* jalpaite (Ag3CuS2): RPBE volume per atom 21 Å^3/atom [experiment: volume 18.41 Å³/atom (diffraction)]
* KSb (P21/c): optB88-vdW volume per atom 38 Å^3/atom [experiment: volume 37.39 Å³/atom (diffraction)]
* erbium chloride (C2/m): rVV10 volume per atom 29 Å^3/atom
* Sc5Si3 (P6_3/mcm): vdW-DF2 volume per atom 20 Å^3/atom
* Na2ZnSn2S6 (Fdd2): PBE+D3 volume per atom 25 Å^3/atom [experiment: volume 25.28 Å³/atom (293 K, diffraction)]
* tungsten (Im-3m): MS2 volume per atom 16 Å^3/atom [experiment: volume 15.85 Å³/atom (298 K, diffraction)]
* copper aluminum ditelluride (I-42d): MS2 volume per atom 27 Å^3/atom
* perovskite holmium cobaltite: r2SCANh volume per atom 10 Å^3/atom [experiment: volume 10.27 Å³/atom (diffraction)]
* Cs2MgGe3Se8 (P2_12_12_1): optB88-vdW volume per atom 31 Å^3/atom [experiment: volume 30.95 Å³/atom (293 K, diffraction)]
* CoSb3 (Im-3): B3LYP volume per atom 24 Å^3/atom [experiment: volume 23.69 Å³/atom (diffraction)]
* α-phosphorus sesquisulfide (Pnma): B3LYP (remark: it relaxed far from the starting structure) volume per atom 136 Å^3/atom [experiment: volume 24.29 Å³/atom (diffraction)]
* Tl4PbTe3 (I4/mcm): r2SCAN volume per atom 33 Å^3/atom [experiment: volume 31.96 Å³/atom (diffraction)]
* CsCl-type cesium auride (Pm-3m): revTPSS volume per atom 38 Å^3/atom [experiment: volume 38.60 Å³/atom (293 K, diffraction)]
* SnGeS3 (P2_1/c): revPBE (remark: it relaxed far from the starting structure) volume per atom 37 Å^3/atom [experiment: volume 24.47 Å³/atom (diffraction)]
* hexagonal Na3Sb (P63/mmc): revPBE+D3 volume per atom 27 Å^3/atom [experiment: volume 29.48 Å³/atom (diffraction)]
* dolerophanite (copper oxysulfate): r2SCAN0 volume per atom 12 Å^3/atom [experiment: volume 11.94 Å³/atom (diffraction)]
* Sr2InNbO6 (P21/c): r2SCAN volume per atom 13 Å^3/atom [experiment: volume 13.35 Å³/atom (diffraction)]
* copper iron selenide (P-42m): vdW-DF2 volume per atom 24 Å^3/atom [experiment: CuFeSe2 (P-42c): volume 21.12 Å³/atom (diffraction)]
* sodium ferrite (Pna2_1): LDA volume per atom 13 Å^3/atom [experiment: volume 13.60 Å³/atom (diffraction)]
* Sb2O3 (Fd-3m): PET-OMat (a learned potential that was trained on PBE), at its own relaxed structure and not DFT's volume per atom 19 Å^3/atom [experiment: volume 17.34 Å³/atom (diffraction)]
* C15 CaAl2 (Fd-3m): HSE06 volume per atom 21 Å^3/atom [experiment: volume 21.49 Å³/atom (diffraction)]
* lithium triniobate (P2_1/c): PBEsol volume per atom 11 Å^3/atom [experiment: volume 11.40 Å³/atom (diffraction)]
* zirconium tetrachloride (P2/c): HSE06 volume per atom 35 Å^3/atom [experiment: volume 27.82 Å³/atom (diffraction)]
* AgBiP2S6 (P-1): vdW-DF2 volume per atom 25 Å^3/atom [experiment: volume 21.67 Å³/atom (293 K, diffraction)]